With r2SCAN, we obtain for orthorhombic Na2CoO3 (space group Cmme) a volume per atom of 16 Å^3/atom.
With r2SCAN, we obtain for SrCeN2 (space group P4/nmm) a volume per atom of 17 Å^3/atom. In the lab, SrCeN2 (R-3m) shows a volume of 17.00 Å³/atom (diffraction).
With PBE, we obtain for tetragonal Eu3S2F4 (space group I4/mmm) a ΔE_f of -3.1 eV per atom.
With r2SCAN, we obtain for hexagonal Li2RhP (space group P63/mmc) a volume per atom of 14 Å^3/atom.
With r2SCAN+D4, we obtain for monoclinic NO2 a theoretical density of 2.01 g/cm³ and an energy relative to competing phases of -63 meV/atom. In the lab, NO2 (solid, Im-3) shows a density of 1.979 g/cm³ (78 K).
Calculations on NbRhBe4 (space group Cmmm) with r2SCAN yield a magnetization M of 0.0 μB per atom.
With r2SCAN, we obtain for orthorhombic RbCoMnS3 (space group C2221) a magnetization M of 0.0 μB per atom.
Calculations on CsNiF4 (space group P4/mmm) with r2SCAN+U yield a ΔE_f of -2.3 eV per atom.
With HSE06, we obtain for orthorhombic TlYF6 (space group Amm2) a ΔE_f of -3.0 eV per atom.
Calculations on Bi2Sn2Sb2Te2Se3 (space group R-3m) with PBE yield a volume per atom of 31 Å^3/atom.
With HSE06, we obtain for HoAlO3 perovskite (remark: 4f levels left out) a calculated min. direct gap of 7.69 eV.
With r2SCAN, we obtain for tetragonal La2MgCu2 (space group P4/mbm) a volume per atom of 25 Å^3/atom. Experiment gives it a volume of 24.86 Å³/atom (diffraction).
Calculations on rhombohedral TiMnCo3Sn2 (space group R-3m) with r2SCAN yield a maximum local magnetic moment of 3.68 μ_B, a μ_0M of 0.45 T, a magnitude of the spin polarisation of the Fermi-level density of states of 6 % and an energetic preference for ferromagnetism over the lowest-lying alternative ordering of 39.5 meV per magnetic atom.
With r2SCAN, we obtain for hexagonal ScMn6AlGe5 (space group P-6m2) a ΔE_f of -0.3 eV per atom.
With r2SCAN+U, we obtain for monoclinic Rb2K2V4O11 (space group C2) a calculated min. direct gap of 1.30 eV.
With HSE06, we obtain for trigonal CsK2Lu3O6 (space group P-3m1) a calculated E_gap of 4.1 eV.